According to DFT-r2SCAN, a 2D sheet of PuI3 has an electron affinity χ of 5.4 eV.

According to SCAN0, C16H12N8Te2 (space group P-1) has a calculated E_gap of 3.6 eV.

According to DFT-r2SCAN, ZrW2AlC4 (space group C2/m) has an average Al-site bond length (6 nearest neighbors) of 2.181 angstrom.

At the HSE03 level, RuCo2NiAl4 (space group P4/mmm) shows a DOS near E_F (about ±0.2 eV) of 0.235 states/eV per atom, a spin polarization around the Fermi energy of 8.38 % and a max. atomic spin moment m_s of 1.255 Bohr magnetons.

According to SevenNet-l3i5 (machine-learned potential), TaNbMn (space group Imma) has a lowest q = 0 optical phonon frequency ν_opt (minus sign if imaginary) of 83.52 cm^-1.

According to DFT-PBEsol, Na4SnP2 (space group R-3m) has a calculated E_gap of 0.0 eV.

At the DFT-r2SCAN level, PdCu2Sn4 (space group R-3m) shows a DOS near E_F (about ±0.2 eV) of 0.350 states/eV per atom.

At the SG4 level, La4Ir3Zn (space group Pmm2) shows a DOS near E_F (about ±0.2 eV) of 0.647 states/eV per atom.

According to SevenNet-0 (machine-learned potential), Na2O (space group R-3m) has an elastic modulus C44 of 3.03 GPa and a ν_H of 0.277.

At the DFT-HSE06 level, RbNa2Au3BiP (space group R3m) shows a V/N of 27 A^3/atom.

At the BLYP level, PbZn4Te5 (space group R-3m) (under 4 GPa) shows a DOS near E_F (about ±0.2 eV) of 0.269 states/eV per atom.

At the DFT-r2SCAN level, K2LiSb (space group Cmcm) shows a Debye temperature Θ_D from the average sound velocity of 196.8 K.

At the SevenNet-l3i5 (machine-learned potential) level, Hf2MnS4 (space group C2/m) shows a K_0 of 83 GPa.

According to HSE06+D3(BJ), C22H25Br2NO2S2Ge (space group P-1) has a calculated minimum direct energy gap of 2.548 eV.

According to DFT-HSE06, Co6Mg3Al2Si (space group Immm) (under 4.5 GPa) has a DOS near E_F (about ±0.4 eV) of 0.201 states/eV per atom.

According to DFT-r2SCAN, Rb2TeCl4Br2 (space group I4/mmm) (uniaxial strain ε = +1.6% along [110]) has an average electron effective mass of 0.53 mₑ.

At the DFT-r2SCAN level, WNb2 (space group P-1) shows a DOS near E_F (about ±0.2 eV) of 0.951 states/eV per atom.

According to OFR2, GaTaO4 (space group C2/m) (remark: doubtful: it includes the strain energy of another functional's geometry) has a formation enthalpy of -2.5 eV/atom.

According to MACE-MPA-0 (machine-learned potential), MoFe3 (space group Cmcm) (remark: without LO-TO splitting) has a highest Γ-point phonon frequency of 236 cm^-1.

According to DFT-r2SCAN, Cs2ZnSnTeSe3 (space group Cm) has a formation enthalpy of -0.9 eV/atom.

At the vdW-DF2 level, rock-salt ScSb shows a V/N of 28 A^3/atom. In experiments on it, the volume is 25.14 Å³/atom (diffraction).

According to PET-OMat-S (machine-learned potential), InSe (space group I4/mmm) ((001) plane strained biaxially by +1%) has an energy difference ΔE with respect to the unstrained lattice of 1.426 meV/atom and an average in-plane stress (tensile positive) of 0.877 GPa.

According to DFT-PBEsol, Mn2P (space group I4/mcm) has a formation enthalpy of -0.4 eV/atom.

According to r2SCAN+rVV10, FeNiSe (space group P-3m1) (remark: doubtful) has a V/N of 16 A^3/atom.